LAK run on bertrandite (Be4Si2O9H2) finished: cell volume per atom = 9.0 Å^3/atom [observed: volume = 8.94 Å³/atom (diffraction)]
r2SCAN run on monazite neodymium phosphate finished: high-frequency relative permittivity = 3.31
TASK run on zinc-blende mercury selenide, on the r2SCAN+rVV10 structure finished: calculated E_gap = 0.00 eV [observed: band gap = 0.0 eV (zero-gap material)]
LAK run on hcp cadmium finished: cell parameter a = 3.043 Å, c lattice constant = 6.282 Å [observed: a = 2.979, c = 5.619 Å (hcp)]